DFT results

compound  space group  system  measured  functional  cell volume per atom [Å^3/atom]
zinc-blende lead telluride  F-43m, No. 216  -  PbTe (Fm-3m): volume 33.36 Å³/atom (120 K, diffraction)  LDA  44.6
Ti2S2SeTe  P3m1  -  -  rVV10  22.2
AsB3N2  I-4m2, No. 119  under an applied pressure of 2.5 GPa  -  PET-OMat-S+D3(BJ) (machine-learned potential)  8.0
InAl3N3As  Pm  at 4 GPa  -  GGA-PBEsol  13.7
AsIn6NP4  P3m1, No. 156  under an applied pressure of 0.5 GPa  -  PET-OMat-S (machine-learned potential)  25.0
h-BN  P63/mmc  +0.75% uniaxial strain along [1-100]  unstrained BN (P63/mmc): volume 9.04 Å³/atom (diffraction)  r2SCAN+rVV10  8.9
CaLuMgO6W  Cm, No. 8  -  -  GGA-PBEsol  12.1
ordered Sn0.4Si0.4Ge0.2  Cm, No. 8  -  -  GGA-PBEsol  25.8
La2Cd4Zn2GaSn  C222  -  -  MS1  23.4
ordered Cd0.25Zn0.75O  P-4m2, No. 115  -  -  rev-vdW-DF2  13.1
Cd5SSe2Te2  R3m, No. 160  -  -  HSE  24.4
ordered Sc0.5Al0.5N  R3m, No. 160  -  -  LDA  12.0
zinc germanium phosphide  C222, No. 21  -  ZnGeP2 (I-42d): volume 20.05 Å³/atom (diffraction)  r2SCAN+SOC  19.9
LiHfRhGe  F-43m  -  -  GGA-PBEsol  14.6
IrPt2W3  P4/mmm, No. 123  -  -  rev-vdW-DF2  15.2
CdPSeS2  C2/m  -  -  HSE06+D3  23.8
CNbV  R3m, No. 160  -  -  SCAN  12.7
OTa6  C2/m, No. 12  -  -  BEEF-vdW  16.6
Ga2SSe2  I41md  -  -  LDA  26.2
Ga3AlBSb5  Imm2  -  -  GGA-PBEsol  26.4
AlRhW2  I4/mmm, No. 139  -  -  MACE-MPA-0 (machine-learned potential)  14.8
AsLaRu2Si  I4mm, No. 107  -  -  GGA-PBEsol  17.7
Br2CdClRb  P2_1/m, No. 11  -1.5% isotropic strain within the (001) plane  -  LDA  29.2
tetra-auricupride (AuCu)  -  under uniaxial strain of -1.6% in the [001] direction  unstrained AuCu (P4/mmm): volume 14.39 Å³/atom (diffraction)  N12  14.5